[AM05] CeSi (cerium monosilicide) (#62): net moment = 0.2 μB per atom [experiment: saturation moment per atom = 0.875 μB (orthorhombic FeB-type, single crystal)]
[MS2] Th3Si2 (#127): net moment = 0.0 μB per atom
[vdW-DF3-opt2] β-Ti3Au: net moment = 0.0 μB per atom
[LDA] Pb2MnO4 (#114) (remark: in its own antiferromagnetic order): net moment = 0.0 μB per atom
[rev-vdW-DF2] Sc2Co (#140): net moment = 0.0 μB per atom
[GGA-PBE] scacchite (manganous chloride) (#166) (remark: in its own antiferromagnetic order): net moment = 0.0 μB per atom
[LDA] D8₈ Mn5Si3: net moment = 0.0 μB per atom
[SCAN] Na2IrO3 (C2/m): net moment = 0.2 μB per atom
[r²SCAN] Fe7C3 (Pnma): net moment = 1.5 μB per atom
[optB88-vdW] K2EuSiSe5 (#14) (remark: in its own antiferromagnetic order): net moment = 0.0 μB per atom
[revPBE] Heusler Ru2MnGe (remark: in its own antiferromagnetic order): net moment = 0.0 μB per atom
[revPBE+D3] BaFeF4 (#36) (remark: in its own antiferromagnetic order): net moment = 0.0 μB per atom
[GGA-PBEsol] YbAgGe (P-62m): net moment = 0.0 μB per atom
[r2SCAN+D4] GdAg2 (#139) (remark: in its own antiferromagnetic order): net moment = 0.0 μB per atom
[GGA-PBEsol] C15 LuFe2: net moment = 0.9 μB per atom [experiment: saturation moment per atom = 0.95 μB (lower end of the range 2.85-3.00 quoted from two earlier measurements)]
[BLYP] CeRhAs (#62): net moment = 0.0 μB per atom
[revPBE] FeBr2 (iron dibromide) (#164) (remark: it relaxed far from the starting structure): net moment = 1.3 μB per atom [experiment: saturation moment per atom = 1.416 μB (in a saturating field, 4.2 K, magnetization above the metamagnetic transition at 3.15 T)]
[BLYP] brunogeierite (iron(II) orthogermanate): net moment = 1.1 μB per atom
[GGA-PBE] Pd2HfGa (#225): net moment = 0.0 μB per atom
[revPBE] KFeO2 (Pbca) (remark: in its own antiferromagnetic order): net moment = 0.0 μB per atom
[BLYP] thiospinel CuRh2S4: net moment = 0.0 μB per atom
[RPBE] Sr2CuO2Br2 (#139) (remark: it relaxed far from the starting structure): net moment = 0.0 μB per atom
[LDA] Heusler Co2MnSi (Fm-3m): net moment = 1.2 μB per atom [experiment: saturation moment per atom = 1.27 μB (ground state)]
[revPBE+D3] 1T-vanadium(IV) selenide (remark: in its own antiferromagnetic order): net moment = 0.0 μB per atom
[HSE06+D3] EuCdGeSe4 (#40) (remark: in its own antiferromagnetic order): net moment = 0.0 μB per atom
[revPBE+D3] kotoite-type trinickel diborate (remark: D3 may have made this false; in its own antiferromagnetic order): net moment = 0.0 μB per atom
[GGA-PBE] MnP-type iridium monosilicide: net moment = 0.0 μB per atom
[r2SCAN+D3] uraninite (uranous oxide) (remark: in its own antiferromagnetic order): net moment = 0.0 μB per atom
[r2SCANh] AlB2-type uranium diboride: net moment = 0.4 μB per atom
[rev-vdW-DF2] NaYbP2S6 (#2): net moment = 0.1 μB per atom
[rev-vdW-DF2] B2 YRh (#221): net moment = 0.0 μB per atom
[GGA-PBE] LiEuPSe4 (#40) (remark: in its own antiferromagnetic order): net moment = 0.0 μB per atom